Simulation summary

Task: estimate the DFT (PBE) result for cobalt monoaluminide (No. 25).
Answer: net magnetic moment μ 0.41 μB/atom

Q: What does PET-OMat-S (machine-learned potential) give for ordered In0.75Ga0.25N (No. 156) (-1% biaxial strain parallel to (0001))?
A: The E_strained − E_unstrained is 2.347 meV per atom and the average of the two in-plane principal stresses (tension taken as positive) is -2.549 GPa.

Q: What does PET-OMAD-S (machine-learned potential) give for GeSi8C (No. 44)?
A: The bulk modulus is 99 GPa.

Task: estimate the PET-OMAD-S (machine-learned potential) result for ordered HfS1.75Se0.25 (No. 160).
Answer: min. optical phonon freq. at Γ (imag. as negative) 48.19 1/cm

Task: estimate the DFT (PBE) result for GaBSb2 (No. 115).
Answer: volume 23.8 Å3/atom

Q: What does DFT (PBE) give for Ni5PtFe2 (No. 47) (at the lattice parameters of Fe2CoNi5)?
A: The ⟨dNN⟩ is 2.457 angstrom and the average distance from the Pt site to its 12 nearest neighbors is 2.541 angstrom.

Q: What does DFT (PBE) give for hexagonal tripotassium bismuthide (No. 194) (at the lattice parameters of K3Sb)?
A: The ⟨dNN⟩ is 3.561 angstrom and the average distance from the Bi site to its 11 nearest neighbors is 3.781 angstrom.

Task: estimate the r2SCAN meta-GGA result for PbHf3C3Sn (No. 156) (under 6 GPa pressure).
Answer: calculated energy gap 0.00 eV

Task: estimate the PBE+U result for Nb2Zn2Ni2O9 (No. 165).
Answer: largest single-site spin moment (m_max) 1.790 μ_B

In experiments on GaN (P63mc) at ambient pressure, the volume is 11.52 Å³/atom (diffraction).
Q: What does Tersoff (force field) give for wurtzite GaN (P63mc) (at 10 GPa)?
A: The volume is 10.9 Å3/atom.

Task: estimate the PBE+D3(BJ) result for MoAsBr (No. 160) (under 0.5 GPa pressure).
Answer: lattice parameter a 3.254 angstrom, c-axis length 19.20 angstrom, calculated density 7.094 g/cm³, ⟨dNN⟩ 2.563 angstrom, shortest Br nearest-neighbour distance 2.586 angstrom and longest center-to-vertex distance in the Br coordination polyhedron 2.586 angstrom

Q: What does DFT (PBEsol) give for Ga2AlAs3 (Imm2)?
A: The longest center-to-vertex distance in the As coordination polyhedron is 2.466 angstrom.

Q: What does AM05 give for Sn2ScKO6 (No. 123)?
A: The electron effective mass is 0.24 mₑ.

Task: estimate the revPBE result for CoScLa2O6 (No. 123) (under 3 GPa pressure).
Answer: net magnetic moment μ 0.12 μB/atom

Task: estimate the r2SCAN meta-GGA result for alpha-bismuth orthoniobate.
Answer: enthalpy of formation -2.30 eV atom⁻¹

Task: estimate the GW (G₀W₀@PBE) result for SnTiS4 (No. 82) (ε_[001] = -3%, uniaxial).
Answer: calculated energy gap 2.13 eV